Simulation summary

Task: estimate the r2SCAN result for Sn₂Ni₃Li₃ in R3m.
Answer: Ni 3d PDOS at E_F (states/eV/Ni atom) 0.66, Sn 5s PDOS at E_F (states/eV/Sn atom) 0.038 and Sn 5p PDOS at E_F (states/eV/Sn atom) 0.47

Q: What does r2SCAN+rVV10 give for Rb3PrNd2S6 in C2/m?
A: The hole mass along the b-axis is 0.73 m₀, the effective hole mass parallel to a is 0.73 m₀ and the hole effective mass perpendicular to the ab plane is 3.9 m₀.

Task: estimate the r2SCAN+rVV10 result for PuAgH₂Cl₈ in P-1.
Answer: effective mass of holes in a direction inclined at 2° to [110] 2.9 m₀, hole mass 2° off the ab-plane normal 4.2 m₀ and effective mass of holes in a direction inclined at 4° to [1−10] 41 m₀

Task: estimate the r2SCAN shifted to the HSE06 gap result for Ti₃Cu₂O₈ in C2/m.
Answer: refractive index in the long-wavelength limit 2.23, electronic part of the relative permittivity (ε_el) 4.95, index of refraction n for 589 nm light 2.30, zero-frequency electronic birefringence Δn(0) 0.143, optical anisotropy Δn (589 nm) 0.168 and constringence 21

Q: What does r2SCAN+rVV10 give for C₆H₂₀I₄N₂O₂Pb in P2₁/c?
A: The average volume per atom is 12.5 Å3/atom.
In experiments on it, the volume is 12.84 Å³/atom (173 K, diffraction).

Q: What does r2SCAN+rVV10 give for C₄H₇N₅O in P-1?
A: The 11 component of the elastic stiffness tensor in Voigt notation is 34.5 GPa, the 12 component of the elastic stiffness tensor in Voigt notation is 18.9 GPa, the 13 component of the elastic stiffness tensor in Voigt notation is 19.7 GPa, the 22 component of the elastic stiffness tensor in Voigt notation is 40.2 GPa, the 23 component of the elastic stiffness tensor in Voigt notation is 12.3 GPa and the 33 component of the elastic stiffness tensor in Voigt notation is 33.1 GPa.

Task: estimate the r2SCAN result for BaCuCmO₂(BO₃) in P4bm.
Answer: electron effective mass in the ab plane 0.70 m₀ and m_e* along c 43 m₀

Task: estimate the r2SCAN result for Al₂AuHf in P4/mmm.
Answer: D(E_F) 0.35 per eV per atom

Q: What does r2SCAN give for Fe5Se4 in I4/m?
A: The plasma frequency is 1.26 eV, the root mean square (RMS) electron velocity on the Fermi surface is 1.79 ×10⁵ m/s, the ρλ is 63.0 ×10⁻¹⁶ Ω m², the minimum plasma energy ħω_p is 1.22 eV, the maximum plasma frequency is 1.34 eV and the electrical resistivity times electron mean free path (ρ·λ) for transport along the best axis is 58.3 ×10⁻¹⁶ Ω m².

Task: estimate the r2SCAN result for Ga₄InMg in F-43m.
Answer: ΔE_f 0.06 eV/atom

Q: What does r2SCAN give for SnMgYb in P-62m?
A: The mean Yb Bader volume is 19.4 Å^3, the mean Mg Bader volume is 8.5 Å^3 and the mean Sn Bader volume is 49.6 Å^3.

Task: estimate the r2SCAN result for Fe2AsP3 in Pm.
Answer: average electron effective mass 1.30 m₀